DFT results

cubic lanthanum dihydride / r²SCAN / r2SCAN plasma frequency 3.97 eV / r2SCAN square-wire resistivity ρ (w = 8 nm, T = 300 K) 37.2 μΩ·cm / ρ_ph(77 K) from Ziman's resistivity formula 3.68 μΩ·cm / temperature coefficient of resistivity (TCR) due to electron-phonon scattering at room temperature, calculated with r2SCAN 0.39 % per K / electron transport lifetime τ_tr at room temperature (Drude model, r2SCAN) 14.7 fs / ratio of the largest to the smallest principal resistivity calculated with r2SCAN 1 [measured: LaH2 (Fm-3m): plasma energy 3.88 eV (film, ellipsometry)]
KSn2 (space group #194) / r²SCAN / r2SCAN plasma frequency 5.11 eV / r2SCAN square-wire resistivity ρ (w = 8 nm, T = 300 K) 54.1 μΩ·cm / ρ_ph(77 K) from Ziman's resistivity formula 9.47 μΩ·cm / temperature coefficient of resistivity (TCR) due to electron-phonon scattering at room temperature, calculated with r2SCAN 0.34 % per K / electron transport lifetime τ_tr at room temperature (Drude model, r2SCAN) 4.5 fs / ratio of the largest to the smallest principal resistivity calculated with r2SCAN 1.17
NiAs-type IrSb / r²SCAN / r2SCAN plasma frequency 6.73 eV / r2SCAN square-wire resistivity ρ (w = 8 nm, T = 300 K) 32.0 μΩ·cm / r2SCAN electron-phonon resistivity at 77 K in the Ziman approximation 4.98 μΩ·cm / temperature coefficient of resistivity (TCR) due to electron-phonon scattering at room temperature, calculated with r2SCAN 0.342 % per K / electron transport lifetime τ_tr at room temperature (Drude model, r2SCAN) 4.7 fs / ratio of the resistivity along the least conductive direction to that along the most conductive 1.43
WNiP2 (space group P63/mmc) / r²SCAN / r2SCAN plasma frequency 3.49 eV / r2SCAN square-wire resistivity ρ (w = 8 nm, T = 300 K) 40.5 μΩ·cm / r2SCAN electron-phonon resistivity at 77 K in the Ziman approximation 3.27 μΩ·cm / temperature coefficient of resistivity (TCR) due to electron-phonon scattering at room temperature, calculated with r2SCAN 0.38 % per K / electron mean free time in the Drude model at room temperature 17.8 fs / ratio of the largest to the smallest principal resistivity calculated with r2SCAN 1.08
HfRh2Be (space group #225) / r²SCAN / r2SCAN plasma frequency 2.65 eV / r2SCAN square-wire resistivity ρ (w = 8 nm, T = 300 K) 68.4 μΩ·cm / r2SCAN electron-phonon resistivity at 77 K in the Ziman approximation 1.85 μΩ·cm / temperature coefficient of resistivity (TCR) due to electron-phonon scattering at room temperature, calculated with r2SCAN 0.387 % per K / electron transport lifetime τ_tr at room temperature (Drude model, r2SCAN) 50.5 fs / ratio of the largest to the smallest principal resistivity calculated with r2SCAN 1
RbCu4Se3 (space group P4/mmm) / r²SCAN / r2SCAN plasma frequency 2.21 eV / r2SCAN square-wire resistivity ρ (w = 8 nm, T = 300 K) 96.8 μΩ·cm / r2SCAN electron-phonon resistivity at 77 K in the Ziman approximation 21.59 μΩ·cm / temperature coefficient of resistivity (TCR) due to electron-phonon scattering at room temperature, calculated with r2SCAN 0.34 % per K / electron mean free time in the Drude model at room temperature 10.4 fs / ratio of the largest to the smallest principal resistivity calculated with r2SCAN 6.23
NaHg2 (space group #191) / r²SCAN / r2SCAN plasma frequency 6.49 eV / r2SCAN square-wire resistivity ρ (w = 8 nm, T = 300 K) 30.0 μΩ·cm / r2SCAN electron-phonon resistivity at 77 K in the Ziman approximation 5.62 μΩ·cm / temperature coefficient of resistivity (TCR) due to electron-phonon scattering at room temperature, calculated with r2SCAN 0.34 % per K / electron transport lifetime τ_tr at room temperature (Drude model, r2SCAN) 5.1 fs / ratio of the largest to the smallest principal resistivity calculated with r2SCAN 1.25
WCoP2 (space group #194) / r²SCAN / r2SCAN plasma frequency 4.47 eV / r2SCAN square-wire resistivity ρ (w = 8 nm, T = 300 K) 27.4 μΩ·cm / r2SCAN electron-phonon resistivity at 77 K in the Ziman approximation 3.25 μΩ·cm / temperature coefficient of resistivity (TCR) due to electron-phonon scattering at room temperature, calculated with r2SCAN 0.39 % per K / electron transport lifetime τ_tr at room temperature (Drude model, r2SCAN) 9.3 fs / ratio of the largest to the smallest principal resistivity calculated with r2SCAN 1.63
ScRhBi (space group #216) / r²SCAN / r2SCAN plasma frequency 4.39 eV / r2SCAN square-wire resistivity ρ (w = 8 nm, T = 300 K) 46.0 μΩ·cm / r2SCAN electron-phonon resistivity at 77 K in the Ziman approximation 5.25 μΩ·cm / temperature coefficient of resistivity (TCR) due to electron-phonon scattering at room temperature, calculated with r2SCAN 0.36 % per K / electron transport lifetime τ_tr at room temperature (Drude model, r2SCAN) 8.3 fs / ratio of the largest to the smallest principal resistivity calculated with r2SCAN 1
ThCd3 (space group #194) / r²SCAN / r2SCAN plasma frequency 3.57 eV / r2SCAN square-wire resistivity ρ (w = 8 nm, T = 300 K) 62.5 μΩ·cm / r2SCAN electron-phonon resistivity at 77 K in the Ziman approximation 9.41 μΩ·cm / temperature coefficient of resistivity (TCR) due to electron-phonon scattering at room temperature, calculated with r2SCAN 0.34 % per K / electron transport lifetime τ_tr at room temperature (Drude model, r2SCAN) 9.4 fs / ratio of the resistivity along the least conductive direction to that along the most conductive 1.10
LaAl2Si2 (space group P-3m1) / r²SCAN / r2SCAN plasma frequency 4.36 eV / r2SCAN square-wire resistivity ρ (w = 8 nm, T = 300 K) 26.6 μΩ·cm / r2SCAN electron-phonon resistivity at 77 K in the Ziman approximation 2.78 μΩ·cm / temperature coefficient of resistivity (TCR) due to electron-phonon scattering at room temperature, calculated with r2SCAN 0.38 % per K / electron transport lifetime τ_tr at room temperature (Drude model, r2SCAN) 12.6 fs / ratio of the resistivity along the least conductive direction to that along the most conductive 5.97
Sc2OsPt (space group #225) / r²SCAN / r2SCAN plasma frequency 3.50 eV / r2SCAN electron-phonon resistivity at 77 K in the Ziman approximation 0.72 μΩ·cm / temperature coefficient of resistivity (TCR) due to electron-phonon scattering at room temperature, calculated with r2SCAN 0.372 % per K / electron transport lifetime τ_tr at room temperature (Drude model, r2SCAN) 83.2 fs / ratio of the largest to the smallest principal resistivity calculated with r2SCAN 1 / ρ_ph(300 K) along the best-conducting direction (r2SCAN) 4.80 μΩ·cm
NaBa(BH4)2 (space group #166) / r²SCAN / r2SCAN plasma frequency 2.87 eV / r2SCAN square-wire resistivity ρ (w = 8 nm, T = 300 K) 107.6 μΩ·cm / r2SCAN electron-phonon resistivity at 77 K in the Ziman approximation 22.51 μΩ·cm / temperature coefficient of resistivity (TCR) due to electron-phonon scattering at room temperature, calculated with r2SCAN 0.38 % per K / electron transport lifetime τ_tr at room temperature (Drude model, r2SCAN) 4.9 fs / ratio of the largest to the smallest principal resistivity calculated with r2SCAN 5.06
B2 TiRu / r²SCAN / r2SCAN plasma frequency 4.73 eV / r2SCAN square-wire resistivity ρ (w = 8 nm, T = 300 K) 25.7 μΩ·cm / r2SCAN electron-phonon resistivity at 77 K in the Ziman approximation 0.47 μΩ·cm / temperature coefficient of resistivity (TCR) due to electron-phonon scattering at room temperature, calculated with r2SCAN 0.40 % per K / electron transport lifetime τ_tr at room temperature (Drude model, r2SCAN) 42.0 fs / ratio of the largest to the smallest principal resistivity calculated with r2SCAN 1
Ba3Al2Ge2 (space group Immm) / r²SCAN / r2SCAN plasma frequency 2.07 eV / r2SCAN square-wire resistivity ρ (w = 8 nm, T = 300 K) 62.7 μΩ·cm / r2SCAN electron-phonon resistivity at 77 K in the Ziman approximation 18.33 μΩ·cm / temperature coefficient of resistivity (TCR) due to electron-phonon scattering at room temperature, calculated with r2SCAN 0.35 % per K / electron transport lifetime τ_tr at room temperature (Drude model, r2SCAN) 11.3 fs / ratio of the resistivity along the least conductive direction to that along the most conductive 21.43
rock-salt lutetium monosulfide / r²SCAN / r2SCAN plasma frequency 7.39 eV / r2SCAN square-wire resistivity ρ (w = 8 nm, T = 300 K) 34.3 μΩ·cm / r2SCAN electron-phonon resistivity at 77 K in the Ziman approximation 5.65 μΩ·cm / temperature coefficient of resistivity (TCR) due to electron-phonon scattering at room temperature, calculated with r2SCAN 0.35 % per K / electron transport lifetime τ_tr at room temperature (Drude model, r2SCAN) 3.4 fs / ratio of the largest to the smallest principal resistivity calculated with r2SCAN 1